Calculated properties

* AgSbOTe (P3m1), at 2 GPa: PBE+D3(BJ) lattice constant a 3.402 Å, lattice constant c 24.29 Å, density 7.637 g/cm³, mean distance to the nearest neighbour 2.441 Å, shortest distance from Ag to its first shell of neighbours 2.315 Å, longest distance from Ag to its first shell of neighbours 2.919 Å
* orthorhombic Hf3 N2 O3 (Cmcm), under an applied pressure of 6 GPa: DFT-PBE lattice constant a 4.013 Å, lattice constant b 10.42 Å, lattice constant c 10.44 Å, density 9.301 g/cm³, mean distance to the nearest neighbour 2.072 Å, shortest distance from Hf to its first shell of neighbours 2.049 Å
* monoclinic Bi1 Sb1 Se4 Tl2 (C2/m): DFT-PBEsol lattice constant a 14.94 Å, lattice constant b 4.197 Å, lattice constant c 7.270 Å, density 7.789 g/cm³, mean distance to the nearest neighbour 2.966 Å, β of the conventional cell 99.31 °
* orthorhombic Hf1 O8 Si1 Sn2 (Pmmm): DFT (r2SCAN) lattice constant a 3.084 Å, lattice constant b 6.564 Å, lattice constant c 6.643 Å, density 7.062 g/cm³, mean distance to the nearest neighbour 1.953 Å
* orthorhombic Cu1 O4 Rb2 V1 (Cmc2_1): PBE+U lattice constant a 5.998 Å, lattice constant b 12.17 Å, lattice constant c 8.068 Å
* trigonal Pt1 Se1 Te1 (P3m1), -1% [1-100] uniaxial strain: r²SCAN+D3(BJ) lattice constant a 3.877 Å, lattice constant c 5.125 Å, density 9.929 g/cm³, mean distance to the nearest neighbour 2.594 Å, shortest distance from Se to its first shell of neighbours 2.573 Å, longest distance from Se to its first shell of neighbours 2.583 Å
* trigonal Ga1 N3 Sc1 Y1 (P3m1): DFT-PBE lattice constant a 3.268 Å, lattice constant c 7.778 Å, density 5.670 g/cm³, mean distance to the nearest neighbour 2.265 Å, shortest distance from Sc to its first shell of neighbours 2.248 Å, longest distance from Sc to its first shell of neighbours 2.305 Å
* Ge2InSbTe5 (R3m): r²SCAN+rVV10 lattice constant a 4.223 Å, lattice constant c 52.44 Å, density 6.272 g/cm³, mean distance to the nearest neighbour 2.903 Å; vs experiment: Ge2InSbTe5 (trigonal, P-3m1): density 6.4356 g/cm³ (X-ray density from lattice parameters)
* rhombohedral As1 Ga1 In1 N1 (R3m), biaxially strained by -2% in the (0001) plane: DFT-PBE lattice constant a 3.736 Å, lattice constant c 18.98 Å, density 5.937 g/cm³, mean distance to the nearest neighbour 2.143 Å, shortest distance from As to its first shell of neighbours 2.393 Å, longest distance from As to its first shell of neighbours 2.670 Å
* SnGeSi2O8 (Pm), -2.25% biaxial strain in the (100) plane: DFT (r2SCAN) lattice constant a 4.459 Å, lattice constant b 2.799 Å, lattice constant c 8.665 Å, density 5.766 g/cm³, mean distance to the nearest neighbour 1.822 Å, shortest distance from Sn to its first shell of neighbours 1.971 Å
* MgZnSi2N4 (P21), -3% uniaxial strain along [001]: DFT-PBE lattice constant a 5.344 Å, lattice constant b 5.091 Å, lattice constant c 6.205 Å, density 3.972 g/cm³, mean distance to the nearest neighbour 1.821 Å, shortest distance from Si to its first shell of neighbours 1.735 Å
* RuAg (Cmmm), at 3 GPa: DFT-PBEsol lattice constant a 2.746 Å, lattice constant b 4.540 Å, lattice constant c 4.778 Å, density 11.65 g/cm³, mean distance to the nearest neighbour 2.653 Å, shortest distance from Ru to its first shell of neighbours 2.653 Å
* monoclinic Cr1 Cs4 O5 Sb1 (Cm): PBE+U lattice constant a 11.18 Å, lattice constant b 6.972 Å, lattice constant c 8.398 Å, β of the conventional cell 101.0 °
* monoclinic B2 Co1 Fe1 (P2_1/m), biaxially strained by -1% in the (100) plane: DFT-PBEsol lattice constant a 3.958 Å, lattice constant b 2.972 Å, lattice constant c 5.130 Å, density 7.505 g/cm³, mean distance to the nearest neighbour 1.945 Å, shortest distance from Co to its first shell of neighbours 2.079 Å
* Fe2Pt3Ni3 (Cmmm), +3% uniaxial strain along [010]: DFT-PBE lattice constant a 7.520 Å, lattice constant b 7.836 Å, lattice constant c 3.603 Å, density 13.66 g/cm³, mean distance to the nearest neighbour 2.585 Å, shortest distance from Pt to its first shell of neighbours 2.605 Å
* orthorhombic Fe2 Ni3 Ru3 (Pmmm), -1.2% [010] uniaxial strain: DFT-PBEsol lattice constant a 3.584 Å, lattice constant b 3.572 Å, lattice constant c 7.315 Å, density 10.48 g/cm³, mean distance to the nearest neighbour 2.530 Å, shortest distance from Ni to its first shell of neighbours 2.530 Å
* orthorhombic C1 Ge2 Si2 Sn1 (Imm2): DFT-PBE lattice constant a 3.837 Å, lattice constant b 11.31 Å, lattice constant c 5.419 Å, density 4.693 g/cm³, mean distance to the nearest neighbour 2.132 Å, shortest distance from C to its first shell of neighbours 1.893 Å
* rhombohedral Cu3 Sc1 Se3 (R-3), biaxially strained by -1.5% in the (0001) plane: DFT (r2SCAN) lattice constant a 6.716 Å, lattice constant c 19.51 Å, density 6.178 g/cm³, mean distance to the nearest neighbour 2.443 Å, shortest distance from Sc to its first shell of neighbours 2.717 Å, longest distance from Sc to its first shell of neighbours 2.731 Å; vs experiment: unstrained Cu3 Sc1 Se3 (trigonal, Cu2Gd2/3Se2 type): density 6.34 g/cm³ (X-ray)
* orthorhombic O1 Se1 Tl1 Y1 (Pmm2), biaxially strained by +1.6% in the (010) plane: DFT-PBE lattice constant a 3.869 Å, lattice constant b 4.562 Å, lattice constant c 6.808 Å, density 5.365 g/cm³, mean distance to the nearest neighbour 2.519 Å, shortest distance from Tl to its first shell of neighbours 2.999 Å
* trigonal Cd1 S6 Te2 Zn7 (P3m1), biaxially strained by +0.5% in the (11-20) plane: DFT-PBEsol lattice constant a 3.965 Å, lattice constant c 26.10 Å, density 4.777 g/cm³, mean distance to the nearest neighbour 2.372 Å, shortest distance from Zn to its first shell of neighbours 2.306 Å, longest distance from Zn to its first shell of neighbours 2.627 Å
* ZrCl4 (P2/c), -3% uniaxial strain along [010]: PBE+D3(BJ) lattice constant a 6.402 Å, lattice constant b 7.185 Å, lattice constant c 6.257 Å, density 2.855 g/cm³, mean distance to the nearest neighbour 2.397 Å, shortest distance from Zr to its first shell of neighbours 2.325 Å; vs experiment: ZrCl4 (P2/c): a = 6.361, b = 7.407, c = 6.256 Å (X-ray diffraction, on the paper's own axes); unstrained ZrCl4 (monoclinic, P2/c): density 2.803 g/cm³ (288 K)
* dyscrasite (Ag3Sb) (Pmm2): DFT-PBEsol lattice constant a 3.188 Å, lattice constant b 4.674 Å, lattice constant c 5.064 Å, density 9.800 g/cm³, mean distance to the nearest neighbour 2.897 Å; vs experiment: a = 2.979, b = 4.813, c = 5.215 Å (diffraction, on the paper's own axes), density 9.74 g/cm³ (dyscrasite)
* CsSnIBr2 perovskite (P4/mmm), +2% [110] uniaxial strain: DFT (r2SCAN) lattice constant a 5.873 Å, lattice constant c 6.252 Å, density 4.148 g/cm³, mean distance to the nearest neighbour 3.205 Å, shortest distance from Sn to its first shell of neighbours 2.936 Å, longest distance from Sn to its first shell of neighbours 3.126 Å
* orthorhombic Ga1 In1 N3 Sc1 (Imm2), biaxially strained by +1.2% in the (001) plane: DFT-PBEsol lattice constant a 3.418 Å, lattice constant b 3.429 Å, lattice constant c 14.06 Å, density 5.470 g/cm³, mean distance to the nearest neighbour 2.049 Å, shortest distance from Ga to its first shell of neighbours 1.994 Å